Simulation summary

Crystal & Symmetry & Case & Method & Remark & Result & measured \\
\hline
SrSiO3 & Pm-3m & - & DFT-r2SCAN & - & volume 10 Å³/atom & SrSiO3 (C2/c): volume = 14.92 Å³/atom (293 K, diffraction) \\
Mg6CuGa & I4/mmm, no. 139 & - & OFR2 & - & density of states within about 0.2 eV of the Fermi level 0.338 states/eV per atom & - \\
AlBAs2 & R3m & at 20 GPa & DFT-r2SCAN & - & volume 16 Å³/atom & - \\
Ca2Al2Se5 & P-3m1, no. 164 & - & evGW@r²SCAN & - & calculated smallest direct gap 2.751 eV & - \\
chromium phosphide & I41md, no. 109 & - & TASK & - & density of states within about 0.2 eV of the Fermi level 0.841 states/eV per atom; mean Fermi velocity 2.637 10⁵ m/s & - \\
Ti2MoAl & Fm-3m, no. 225 & - & DFT-r2SCAN & - & density of states within about 0.2 eV of the Fermi level 0.658 states/eV per atom; mean Fermi velocity 3.312 10⁵ m/s; Drude plasma energy (mean over directions) 3.553 eV; resistivity times mean free path, ρλ (mean over directions) 12.72 10⁻¹⁶ Ω m² & - \\
ScAuAg & I4mm, no. 107 & +2% strain applied along the [110] axis & r²SCAN+SOC & - & density of states within about 0.2 eV of the Fermi level 0.357 states/eV per atom; mean Fermi velocity 5.585 10⁵ m/s; energy relative to the unstrained cell 4.022 meV/atom; uniaxial stress, positive in tension 3.485 GPa & - \\
RaAuSeF & P4/nmm, no. 129 & (110) biaxial strain, ε = -0.5% & DFT-HSE06 & - & calculated band gap 1.1 eV & - \\
NbRu2Al & Fm-3m & +1.6% uniaxial strain along [001], other dimensions held & DFT-r2SCAN & without LO-TO splitting & highest zone-center phonon 302 cm-1 & - \\
Sr2CaIn3Bi6 & C2/m, no. 12 & - & DFT-HSE06 & - & density of states within about 0.4 eV of the Fermi level 0.393 states/eV per atom; energy of mixing from SrInBi2 and CaInBi2 in the P4/mmm structure -0.365 meV/atom & - \\
MoIr5Al4 & P4/mmm, no. 123 & - & DFT (LDA) & doubtful: it includes the strain energy of another functional's geometry & formation energy -0.8 eV/atom & - \\
LiNaNb2Se6 & Pmm2, no. 25 & - & DFT-r2SCAN & - & density of states within about 0.2 eV of the Fermi level 0.131 states/eV per atom & - \\
MoW & Amm2 & - & EAM (force field) & - & volume 16 Å³/atom & - \\
PbSi7 & P3m1 & - & DFT-PBEsol & - & volume 22 Å³/atom & - \\
W3IrPt2 & P4/mmm, no. 123 & constrained to the Nb3IrPt2 lattice & OFR2 & - & density of states within about 0.2 eV of the Fermi level 0.723 states/eV per atom & - \\
YTi2Al4 & I4/mmm, no. 139 & - & MACE-MPA-0 (machine-learned potential) & - & elastic constant C44 57.10 GPa; Poisson's ratio (Hill average) 0.239; longitudinal speed of sound in a polycrystal 6.526 km/s; transverse speed of sound in a polycrystal 3.820 km/s; elastic Debye temperature 479.0 K & - \\